With revPBE, we obtain for tetragonal HfGeO$_{4}$ in P$\bar{4}$m2, tetragonal (remark: doubtful: it includes the strain energy of another functional's geometry) a formation energy per atom of -2.13 eV/atom.
With PBEsol, we obtain for orthorhombic CoAs in Cmc2$_{1}$, orthorhombic a formation energy per atom of -0.34 eV/atom. Measurements on CoAs (Pnma) find a formation enthalpy of -40.6 kJ/mol (298.15 K).
With PET-OMAD-S (machine-learned potential), we obtain for orthorhombic HfTi$_{2}$ZrSi$_{4}$ in Pmmm, orthorhombic a formation energy per atom of -0.57 eV/atom.
Calculations on fluorite-type CoSi$_{2}$ in Fm$\bar{3}$m, cubic with LDA yield a formation energy per atom of -0.60 eV/atom. In the lab, CoSi2 (Fm-3m) shows a formation enthalpy of -102.9 kJ/mol.
With revPBE, we obtain for tetragonal spinel LiZnNbO$_{4}$ (remark: doubtful: it includes the strain energy of another functional's geometry) a formation energy per atom of -2.08 eV/atom.
With PET-OMat-S (machine-learned potential), we obtain for orthorhombic Fe$_{3}$Co in Pmm2, orthorhombic a formation energy per atom of 0.06 eV/atom.
Calculations on trigonal HgZnTe$_{2}$ in P3m1, trigonal with PBEsol yield a formation energy per atom of -0.24 eV/atom.
Calculations on trigonal TiSiC$_{2}$ in P3m1, trigonal with MACE-MPA-0+D3(BJ) (machine-learned potential) yield a formation energy per atom of -0.13 eV/atom.
With PBEsol, we obtain for FeCo2Pt in C2/m a formation energy per atom of 0.09 eV/atom.
Calculations on w-BN in P63mc with r²SCAN (remark: doubtful: it includes the strain energy of another functional's geometry) yield a formation energy per atom of -1.30 eV/atom. When it is measured, the formation enthalpy is -263.2 kJ/mol (powder, 298.15 K, fluorine bomb calorimetry).
With revPBE, we obtain for Ir2RuPtSi8 in Pmm2 (remark: doubtful: it includes the strain energy of another functional's geometry) a formation energy per atom of -0.41 eV/atom.
With PBEsol, we obtain for monoclinic W$_{2}$CO in Cc, monoclinic (remark: doubtful: it includes the strain energy of another functional's geometry) a formation energy per atom of -0.35 eV/atom.
Calculations on MnFe7N2 in P4/mmm with SevenNet-l3i5 (machine-learned potential) yield a formation energy per atom of -0.06 eV/atom.
Calculations on trigonal LaYO$_{3}$ in P3m1, trigonal with r²SCAN (remark: doubtful: it includes the strain energy of another functional's geometry) yield a formation energy per atom of -3.79 eV/atom.
Calculations on monoclinic PtPdNi$_{2}$Si$_{2}$Ge$_{2}$ in Pm, monoclinic with PBEsol yield a formation energy per atom of -0.52 eV/atom.
Calculations on cubic LaAs in F$\bar{4}$3m, cubic with PBE+D3 yield a formation energy per atom of -1.05 eV/atom. In the lab, LaAs (NaCl structure, Fm-3m) shows a formation enthalpy of -73 kcal/mol.